PbTeO3 (P21/c) by r²SCAN -> net magnetic moment μ 0.00 μ_B/atom
LiCuO2 (P21/c), gap: HSE06, wavelength: 589, thickness: 500 by r2SCAN+rVV10 with independent particles and HSE06's gap, at 589 nm -> index of refraction at λ = 589 nm (if hν is below the direct bandgap) 3.58, Δn at 589 nm (for hν < direct Eg) 0.892
CaSnSe2 (R-3m) by HSE -> mean atomic volume 27.2 A^3/atom
CrB-type CaSi by r²SCAN -> r2SCAN resistivity of a square wire of width 8 nm at 300 K 42.2 uOhm cm
NaSi2BO6 (I41/a) by r²SCAN -> net magnetic moment μ 0.00 μ_B/atom
NiO2 (Pnnm) by r²SCAN -> ΔEf -0.79 eV per atom
KBi2SbO6 (R3) by r²SCAN -> volumetric mass density 6.97 g/cm^3, energy above the lowest-energy combination of other phases 25 meV/atom, cohesive energy per atom 4.01 eV per atom
SnO (Pca2_1) by HSE -> computed bandgap energy 2.35 eV [measured: SnO (P4/nmm): band gap = 0.7 eV]
Li4SrP2 (R-3m), temperature: 600, bands: hse06, doping: 20 by Boltzmann transport with scattering in proportion to the density of states (r2SCAN's bands fitted to HSE06's, with spin-orbit coupling) -> n-type Seebeck coefficient S (n = 10²⁰ cm⁻³, T = 600 K, scattering rate ∝ DOS) -170 μV/K, thermopower at p = 10²⁰ cm⁻³ and T = 600 K with a scattering rate proportional to the density of states 163 μV/K
KZn2ScTe4 (P-3m1) by r²SCAN (remark: without LO-TO splitting) -> highest-frequency Γ mode without LO–TO splitting 248 1/cm
Cs2WO4 (Pnma) by G0W0 from r2SCAN -> computed Eg,dir − Eg (G0W0, no excitonic effects) 0.00 eV
AcAl2Si2 (P-3m1) by r²SCAN -> volumetric mass density 4.87 g/cm^3, cohesive energy per atom 4.41 eV per atom, N(EF) 0.344 per eV per atom
HfZrSe2S4 (Pm) by r2SCAN+rVV10 -> CBM effective mass 0.28 m_e
CuC4N3 (Ima2) by r2SCAN+D4 -> static dielectric constant ε0 4.5
CsCu3ZnTe3 (R3m) by HSE -> computed bandgap energy 0.00 eV
SnWO4 (Pnna) by r2SCAN+rVV10 -> mean atomic volume 13.5 A^3/atom [measured: volume = 13.65 Å³/atom (diffraction)]
TiCo2Rh (P4/mmm) by r²SCAN -> spin polarisation P of the electric current -48 %, minimum plasma energy ħω_p over all directions 4.16 eV, free-carrier plasma frequency along the direction where it is highest 4.29 eV, bulk resistivity times mean free path, ρ0λ 12.1 10⁻¹⁶ Ω m², ρλ along the best axis 12.1 10⁻¹⁶ Ω m², resistivity times electron mean free path along the axis where the product is largest 12.1 10⁻¹⁶ Ω m²
TlInSe2 (I4/mcm) by HSE06+D3 -> computed minimum direct band gap 0.93 eV, volumetric mass density 7.46 g/cm^3, energy above the lowest-energy combination of other phases -48 meV/atom [measured: smallest direct gap = 1.36 eV (TlSe type, single crystal, forbidden direct transition fit, optical absorption), density = 7.18 g/cm³ (tetragonal, single crystal, 293 K)]
arsenopyrite-type FeAsSe, temperature: 300 by r²SCAN -> largest eigenvalue of κ_lat (r2SCAN, phonon BTE, T = 300 K) 26.42 W/(m K), r2SCAN BTE phonon thermal conductivity κph in the direction of poorest heat conduction at 300 K 23.45 W/(m K), lattice thermal conductivity anisotropy ratio κ_max/κ_min at 300 K (BTE, r2SCAN) 1.13, isotopically pure average lattice thermal conductivity at 300 K (r2SCAN, BTE) 26.60 W/(m K), average relative linewidth ⟨Γ/ω⟩ at 300 K from the r2SCAN phonon Boltzmann equation 0.2 %, r2SCAN BTE coherent share of κ_lat at 300 K 1 %
AgCl (P6_3/mmc) by r2SCAN+rVV10 -> ΔEf -0.66 eV per atom [measured: AgCl (Fm-3m): formation enthalpy = -30.36 kcal/mol (298.15 K)]
Y2ThSe4 (Cmmm) by r2SCAN+rVV10 -> mean atomic volume 27.1 A^3/atom
Na2Ni3S4 (P1) by r²SCAN -> volumetric mass density 3.63 g/cm^3, energy above the lowest-energy combination of other phases 88 meV/atom, cohesive energy per atom 3.77 eV per atom
Na3NbS4 (I-42m) by r²SCAN -> ΔEf -1.28 eV per atom
ThC3 (C2/m) by r²SCAN -> mean atomic volume 16.5 A^3/atom
rock-salt LaSb by r2SCAN+rVV10 -> mean atomic volume 34.9 A^3/atom [measured: volume = 33.93 Å³/atom (diffraction)]
Ac2TiO5 (Pnma) by r²SCAN -> ΔEf -3.64 eV per atom
scheelite-type NaLaMo2O8 (I-4) by r²SCAN -> maximum zone-center phonon frequency without the nonanalytic correction 904 1/cm, phonon frequency ω of the strongest Raman-active mode with 120 < ω < 400 cm⁻¹ 318 1/cm, dS/dΩ of the strongest Raman line within 120–400 cm⁻¹ 187.0 10⁻⁹ per cm and steradian, total Raman dS/dΩ (non-LO modes, 120–400 cm⁻¹) 609.4 10⁻⁹ per cm and steradian, area of the dominant Raman band in the 120–400 cm⁻¹ window normalised to the whole-spectrum area 14 %
NaYSnF6 (P3) by r²SCAN -> net magnetic moment μ 0.00 μ_B/atom
RhCuBe2 (Fm-3m) by r²SCAN -> ΔEf -0.44 eV per atom
H-phase Ti2AlN by r²SCAN -> maximum zone-center phonon frequency without the nonanalytic correction 600 1/cm, frequency of the lowest-lying optical mode 109 1/cm, root-mean-square vibrational frequency 346 1/cm
PbSnO3 (R3c) by GGA-PBE -> volumetric mass density 8.76 g/cm^3, energy above the lowest-energy combination of other phases 74 meV/atom, cohesive energy per atom 4.46 eV per atom [measured: PbSnO3 (phase not stated): density = 8.1 g/cm³]
YRh2Zn3 (Pma2) by r²SCAN -> net magnetic moment μ 0.00 μ_B/atom